Calculated properties

According to rev-vdW-DF2, CdCl2-type NiI$_{2}$ has a net spin moment of 0.00 μ_B/atom. According to MACE-MPA-0 (machine-learned potential), Mg$_{6}$GeZnSe$_{8}$ (space group C2/m) has a bulk modulus B of 63 GPa. According to r²SCAN, TaWMo$_{2}$Se$_{8}$ (space group P-6m2) has a D(E) averaged from about 0.4 eV below to about 0.4 eV above E$_{F}$ of 0.189 states/eV per atom. According to PBEsol, NbAs (space group Fm-3m) has a density ρ of 7.862 g/cc, an avg. NN distance r$_{NN}$ of 2.607 Å, a lattice constant a of 5.215 Å and an average As-site bond length (6 nearest neighbors) of 2.607 Å. When NbAs (tetragonal, I41md) is measured, the density is 7.93 g/cm³. At the r²SCAN level, ReC$_{2}$ (space group P6$_{3}$/mmc) (on the lattice of ReB2) shows a calculated energy band gap of 0.00 eV. At the PBEsol level, a freestanding sheet of PbCl$_{2}$ (+4.5% biaxial strain in its plane) shows a lowest Γ-point phonon frequency excluding acoustic modes (imaginary reported as negative) of 67.82 cm-1. At the revPBE level, YScIn$_{2}$N$_{4}$ (space group P2/m) (remark: doubtful) shows a hole effective mass (harmonic mean over directions) of 0.425 mₑ. According to PBE, Hf3N2O3 (space group Cmcm) (at 6 GPa) has a calculated minimum direct energy gap of 3.483 eV. According to MACE-MPA-0 (machine-learned potential), wurtzite ZnO (space group P63mc) (remark: without LO-TO splitting) has a highest optical phonon frequency at Γ of 504 cm-1. When it is measured, the highest zone-centre phonon is 552 cm⁻¹ (the silent B1 mode, at 10 K, by inelastic neutron scattering, on a single crystal). At the r²SCAN level, RuPd2Co3Si3 (space group Amm2) (+1.5% shear strain between [001] and [100]) shows a net spin moment of 0.42 μ_B/atom. According to PBE+U, K3Fe2O4 (space group Fdd2) has a lattice constant a of 6.120 Å, a unit cell dimension b of 11.60 Å and a c-axis length of 17.04 Å. At the PBEsol level, marcasite-type FeP$_{2}$ (space group Pnnm) shows a maximum first-shell bond length around iron of 2.230 Å. According to EAM (force field), TiAgAl$_{2}$ (space group P4/mmm) (remark: doubtful: it relaxed to a cell whose proportions differ from the given one's by over 8%) has a shear modulus (VRH average) of 22.23 GPa, an E$_{Hill}$ of 61.25 GPa, a second-order elastic constant C$_{11}$ of 108.8 GPa, a second-order elastic constant C$_{12}$ of 85.26 GPa, a second-order elastic constant C$_{13}$ of 70.96 GPa and a second-order elastic constant C$_{33}$ of 90.72 GPa. At the PBEsol level, Li$_{2}$IrO$_{3}$ (space group C2/m) shows a largest atomic spin magnetic moment of 0.541 Bohr magnetons. In the lab, Li2IrO3 (Fddd) shows an ordered moment of 0.47 μB (for Ir, for a moment that rotates on an ellipse, at 5.6 K, by neutron diffraction, on a powder). At the HSE06 level, ZnTiO$_{3}$ (space group C2/m) shows a calculated energy band gap of 4.73 eV. Experimentally, ZnTiO3 (R-3) has a band gap of 3.1 eV. At the optB88-vdW level, NiCuSe$_{2}$S$_{2}$ (space group P2/m) shows a D(E) averaged from about 0.2 eV below to about 0.2 eV above E$_{F}$ of 0.541 states/eV per atom.